CoNi6Pd [P4/mmm]
functional: DFT-r2SCAN
volume per atom: 11 A^3/atom

CaLaV2O6 [Pm]
functional: r2SCAN+U
volume per atom: 11 A^3/atom

TlMnBrCl2 [No. 123]
functional: r2SCAN+U+rVV10
volume per atom: 26 A^3/atom

RuTa3S6 [P6322]
functional: DFT-r2SCAN
volume per atom: 17 A^3/atom

Ho(SO4)(OH) [No. 14]
functional: DFT-r2SCAN
volume per atom: 11 A^3/atom
measured: volume = 10.91 Å³/atom (100 K, diffraction)

RbCu2CrS4 [No. 40]
functional: DFT-r2SCAN
volume per atom: 23 A^3/atom

Ca6GaSi2 [No. 71]
functional: DFT-r2SCAN
volume per atom: 29 A^3/atom

Y2RhCu [P21/m]
functional: DFT-r2SCAN
volume per atom: 21 A^3/atom

Hg2SnBr2 [No. 166]
functional: r2SCAN+rVV10
volume per atom: 34 A^3/atom

Tl3InCr2Cl9 [No. 164]
functional: r2SCAN+U+rVV10
volume per atom: 25 A^3/atom

SrAgZnAl2 [No. 44]
functional: DFT-r2SCAN
volume per atom: 22 A^3/atom

TlMnSbTe3 [No. 11]
functional: r2SCAN+rVV10
volume per atom: 33 A^3/atom

K3TaPo4 [I-43m]
functional: r2SCAN+rVV10
volume per atom: 40 A^3/atom

Ga2AlCrS6 [No. 15]
functional: DFT-r2SCAN
volume per atom: 19 A^3/atom

La3AgSn2 [Pnma]
functional: DFT-r2SCAN
volume per atom: 32 A^3/atom

TiAgZn2 [No. 225]
functional: DFT-r2SCAN
volume per atom: 15 A^3/atom

Ti6PtAu [No. 200]
functional: DFT-r2SCAN
volume per atom: 16 A^3/atom

Au7Sn5 [No. 2]
functional: DFT-r2SCAN
volume per atom: 22 A^3/atom

(H3O)2SO4·6H2O [No. 9]
functional: r2SCAN+rVV10
volume per atom: 9 A^3/atom
measured: volume = 9.64 Å³/atom (diffraction)

C16H21N3 [No. 9]
functional: r2SCAN+rVV10
volume per atom: 9 A^3/atom

Li2VO(P2O7) [P21/c]
functional: r2SCAN+U
volume per atom: 11 A^3/atom

FeRh2Pt [Pmm2]
functional: DFT-r2SCAN
volume per atom: 14 A^3/atom

La5As4Se [No. 71]
functional: r2SCAN+rVV10
volume per atom: 29 A^3/atom

PrNi2Ge2 [No. 139]
functional: DFT-r2SCAN
volume per atom: 17 A^3/atom
measured: volume = 16.77 Å³/atom (diffraction)

Rb3SrPb2F9 [No. 164]
functional: DFT-r2SCAN
volume per atom: 22 A^3/atom

BaLaPdSe3 [No. 63]
functional: r2SCAN+rVV10
volume per atom: 28 A^3/atom

Sr2Ag2SbP [No. 187]
functional: r2SCAN+rVV10
volume per atom: 26 A^3/atom

NiPt12Cu3 [No. 123]
functional: DFT-r2SCAN
volume per atom: 14 A^3/atom

Rb2K2IrO4 [C2/m]
functional: DFT-r2SCAN
volume per atom: 20 A^3/atom

NaTlPtO4 [No. 74]
functional: DFT-r2SCAN
volume per atom: 14 A^3/atom

Ca3SmSb3 [No. 9]
functional: r2SCAN+rVV10
volume per atom: 30 A^3/atom

Tl2HfSi2O7 [No. 11]
functional: DFT-r2SCAN
volume per atom: 15 A^3/atom